Simulation summary

compound & symmetry & case & lab value & functional & result \\
\hline
GaAl$_2$Sb$_3$ & I$\bar{4}$m2, tetragonal & - & - & PET-MAD-S 1.6 (machine-learned potential) & single-crystal elastic constant C44 35.17 GPa \\
Cu$_3$NiAl$_4$ & R3, rhombohedral & - & - & PET-OMat-S (machine-learned potential) & single-crystal elastic constant C44 29.60 GPa; isotropic Poisson ratio (VRH) 0.410; longitudinal sound velocity v$_l$ (polycrystalline) 5.273 km/s; polycrystalline shear wave velocity 2.058 km/s; Θ$_D$ (elastic) 293.8 K \\
ordered In$_{0.4}$Ga$_{0.6}$N & R3m, rhombohedral & - & - & MACE-MPA-0 (machine-learned potential) & single-crystal elastic constant C44 50.54 GPa; isotropic Poisson ratio (VRH) 0.283; Vickers hardness (empirical model) 9.627 GPa; longitudinal sound velocity v$_l$ (polycrystalline) 5.778 km/s; polycrystalline shear wave velocity 3.179 km/s; Θ$_D$ (elastic) 444.2 K \\
HfZrGe$_2$O$_8$ & I$\bar{4}$m2, tetragonal & - & - & SevenNet-0 (machine-learned potential) & single-crystal elastic constant C44 71.47 GPa; isotropic Poisson ratio (VRH) 0.319; longitudinal sound velocity v$_l$ (polycrystalline) 6.922 km/s; polycrystalline shear wave velocity 3.572 km/s; Θ$_D$ (elastic) 519.4 K \\
Y2PdInPb4 & P4/mmm & - & - & PET-OMAD-S (machine-learned potential) & single-crystal elastic constant C44 23.72 GPa \\
face-centered cubic gold & - & - & C44 = 42 GPa (cubic, single crystal, 296.5 K), Poisson's ratio = 0.44 (fcc), longitudinal speed of sound = 3.24 km/s (polycrystal, 295 K), transverse speed of sound = 1200 m/s (293 K, hard-drawn), Debye temperature = 162 K (calorimetric, limit T to 0 K) & r2SCAN & single-crystal elastic constant C44 26.59 GPa; isotropic Poisson ratio (VRH) 0.442; longitudinal sound velocity v$_l$ (polycrystalline) 3.115 km/s; polycrystalline shear wave velocity 1.004 km/s; Θ$_D$ (elastic) 130.9 K \\
Au$_3$In$_4$Sn$_2$ & P3m1, trigonal & - & - & PET-OMat-S (machine-learned potential) & single-crystal elastic constant C44 14.78 GPa; isotropic Poisson ratio (VRH) 0.338; longitudinal sound velocity v$_l$ (polycrystalline) 2.607 km/s; polycrystalline shear wave velocity 1.290 km/s; Θ$_D$ (elastic) 146.9 K \\
CuZn$_2$ScS$_4$ & I$\bar{4}$2m, tetragonal & - & - & PET-MAD-S 1.6 (machine-learned potential) & single-crystal elastic constant C44 34.01 GPa \\
InNaS & P4/mmm, tetragonal & - & - & SevenNet-0 (machine-learned potential) & single-crystal elastic constant C44 3.73 GPa; isotropic Poisson ratio (VRH) 0.277; longitudinal sound velocity v$_l$ (polycrystalline) 2.968 km/s; polycrystalline shear wave velocity 1.649 km/s; Θ$_D$ (elastic) 179.5 K \\
BeSeO$_4$ (beryllium selenate) & I$\bar{4}$, tetragonal & - & - & MACE-MPA-0 (machine-learned potential) & single-crystal elastic constant C44 34.58 GPa; isotropic Poisson ratio (VRH) 0.165; longitudinal sound velocity v$_l$ (polycrystalline) 4.837 km/s; polycrystalline shear wave velocity 3.064 km/s; Θ$_D$ (elastic) 420.1 K \\
Mg$_2$CdZn$_3$O$_6$ & P3m1, trigonal & - & - & MACE-MPA-0 (machine-learned potential) & single-crystal elastic constant C44 56.10 GPa \\
α-quartz GeO2 & P3221 & - & C44 = 38.6 GPa (single crystal, Brillouin scattering) & rigid-ion Morse (force field) & single-crystal elastic constant C44 19.76 GPa \\
ordered Sn$_{0.125}$Si$_{0.875}$ & P$\bar{4}$m2, tetragonal & on the lattice of GeSi7 & - & GFN1-xTB (tight binding) & single-crystal elastic constant C44 39.63 GPa; isotropic Poisson ratio (VRH) 0.337; longitudinal sound velocity v$_l$ (polycrystalline) 7.110 km/s; polycrystalline shear wave velocity 3.524 km/s; Θ$_D$ (elastic) 418.7 K \\
2H-silicon carbide & P6$_3$mc, hexagonal & - & SiC (3C, F-43m): Debye temperature = 1200 K; SiC (6H, P63mc): Knoop hardness = 2480 kgf/mm²; SiC (phase not stated): Poisson's ratio = 0.19 (298 K), longitudinal speed of sound = 12000 m/s (ceramic, sintered), transverse speed of sound = 7640 m/s, or 7.64 km/s (ceramic, density 3.1 g/cm3, acoustic microscopy pulse echo) & GFN1-xTB (tight binding) & single-crystal elastic constant C44 107.4 GPa; isotropic Poisson ratio (VRH) 0.231; Vickers hardness (empirical model) 20.07 GPa; longitudinal sound velocity v$_l$ (polycrystalline) 11.37 km/s; polycrystalline shear wave velocity 6.721 km/s; Θ$_D$ (elastic) 987.3 K \\
Mg$_2$SnSiO$_6$ & R3, rhombohedral & - & - & rigid-ion Morse (force field) & single-crystal elastic constant C44 51.59 GPa; isotropic Poisson ratio (VRH) 0.302; longitudinal sound velocity v$_l$ (polycrystalline) 7.476 km/s; polycrystalline shear wave velocity 3.980 km/s; Θ$_D$ (elastic) 608.1 K \\
Hf$_3$CrN$_4$ & Pm$\bar{3}$m, cubic & on the lattice of Hf3TiN4 & - & PBE & single-crystal elastic constant C44 130.9 GPa; maximum local spin moment 2.772 μ_B; isotropic Poisson ratio (VRH) 0.239; longitudinal sound velocity v$_l$ (polycrystalline) 6.262 km/s; polycrystalline shear wave velocity 3.666 km/s; Θ$_D$ (elastic) 539.5 K \\